Calculated properties

| Crystal | Symmetry | Theory | Volume [Å³ per atom] | observed |
|---|---|---|---|---|
| Na2MgH4 | I4/mmm | r2SCAN+rVV10 | 12 | - |
| Bi4Te2S | R-3m | vdW-DF-cx | 32 | - |
| Cd(NO₃)Cl | Pc, monoclinic | r2SCAN+rVV10 | 16 | - |
| SrLa₂O₄ | Pnma, orthorhombic | r²SCAN | 17 | - |
| AgIrO₃ | Cmcm, orthorhombic | r²SCAN | 12 | - |
| RbNi₂Se₃ | R3̄m, rhombohedral | r2SCAN+rVV10 | 23 | - |
| TlInSiSe4 | I-4 | r2SCAN+rVV10 | 29 | - |
| scandium(II) chloride (ScCl₂) | P3̄m1, trigonal | r2SCAN+rVV10 | 22 | - |
| Na3Pd4P | P4/mmm | r²SCAN | 23 | - |
| Li₃(OH)₂I | Cmcm, orthorhombic | r2SCAN+D4 | 16 | - |
| Li2ZnI4 | Pnma | r2SCAN+rVV10 | 31 | volume = 31.79 Å³/atom (diffraction) |
| NaCaVO₄ | Cmcm, orthorhombic | r²SCAN | 14 | volume = 13.80 Å³/atom (diffraction) |
| TiSi3Se4S4 | P-4 | vdW-DF-cx | 24 | - |
| CsBrF | I4/mmm, tetragonal | r²SCAN | 31 | - |
| scandium sesquiselenide (Sc₂Se₃) | Fddd, orthorhombic | HSE06 | 24 | - |
| LuCu₃Se₂I₂ | R3m, rhombohedral | HSE06 | 25 | - |
| Li4SCl2 | R-3m | r²SCAN | 18 | - |
| Na₂Tl₂SiSe₄ | C2/c, monoclinic | r2SCAN+rVV10 | 27 | - |
| phosphorus nitride imide (PN₂H) | Cc, monoclinic | r2SCAN+rVV10 | 9 | - |
| NbNiP | Pnma, orthorhombic | r²SCAN | 13 | - |
| GaSn₂Br₅ | Pbcn, orthorhombic | r2SCAN+rVV10 | 30 | - |
| AgGaSiSe₄ | P1, triclinic | r²SCAN | 26 | - |
| Sc₂AlSi₃ | Amm2, orthorhombic | PBEsol | 16 | - |
| Sc3AlO | Cmcm | r2SCAN+rVV10 | 17 | - |